DFT results

orthorhombic As3CaK2Ta (space group #62); HSE06 hybrid DFT; calculated electronic band gap 1.2 eV
orthorhombic niobium pentoxide (space group #59); HSE06 hybrid DFT; calculated electronic band gap 3.7 eV; vs measured: Nb2O5 (orthorhombic T-phase, Pbam): band gap 3.42 eV (powder, UV-vis spectroscopy)
tetragonal BeMg2Te4Zn (space group #82); HSE06 hybrid DFT; calculated electronic band gap 3.1 eV
HfZrMnFeSi2 (space group Pmc21); r2SCAN meta-GGA; calculated electronic band gap 0.0 eV
trigonal Ge8RuTe2 (space group #164); r2SCAN meta-GGA; calculated electronic band gap 0.0 eV
Co2Sn3Te3 (space group P21/c); HSE06 hybrid DFT; calculated electronic band gap 1.0 eV
trigonal B6Cd4InTi4 (space group #156); r2SCAN meta-GGA; calculated electronic band gap 0.0 eV
BiHf4Zr3O16 (space group P1); HSE06 hybrid DFT; calculated electronic band gap 1.6 eV
monoclinic Bi3Cl3MoO6 (space group #11); HSE06 hybrid DFT; calculated electronic band gap 2.3 eV
2H-tungsten sulfoselenide; HSE06 with spin-orbit coupling; calculated electronic band gap 1.4 eV; vs measured: WSeS (P3m1): optical gap 1.89 eV (film, 1 layer, 4 K, reflectance contrast and photoluminescence)
triclinic ordered Na0.75Li0.25CdAlP2 (space group #1); an optimally tuned hybrid with spin-orbit coupling; calculated electronic band gap 2.4 eV
monoclinic HoLiO2 (space group #14); HSE06 hybrid DFT (remark: 4f levels left out); calculated electronic band gap 5.7 eV
Y2CuPaO6 (space group R-3m); HSE06 hybrid DFT; calculated electronic band gap 3.4 eV
cubic Al2Rh (space group #225); r2SCAN meta-GGA; calculated electronic band gap 0.0 eV
cubic Mg2Se8Sn3 (space group #198); HSE06 hybrid DFT; calculated electronic band gap 1.4 eV
monoclinic Ni3Pd3Ta2 (space group #11); r2SCAN meta-GGA; calculated electronic band gap 0.0 eV
Hf7AsO16 (space group P1); HSE06 hybrid DFT; calculated electronic band gap 4.1 eV
rhombohedral Ba16Hf15O48Te (space group #160); r2SCAN meta-GGA; calculated electronic band gap 2.6 eV
Na2CdTe2 (space group Ibam); G0W0 with spin-orbit coupling; calculated electronic band gap 2.6 eV
trigonal GeH2Si4 (space group #164); HSE06 hybrid DFT; calculated electronic band gap 1.4 eV
orthorhombic AgK2NbS4 (space group #70); HSE06 hybrid DFT; calculated electronic band gap 3.1 eV
Ti2Pt2AlSb (space group P-4m2); TASK; calculated electronic band gap 1.0 eV
orthorhombic O4Rb4STe (space group #26); HSE06 hybrid DFT; calculated electronic band gap 3.1 eV
triclinic BBa12Ca7Mo8O48Sr4 (space group #1); HSE06 hybrid DFT; calculated electronic band gap 1.4 eV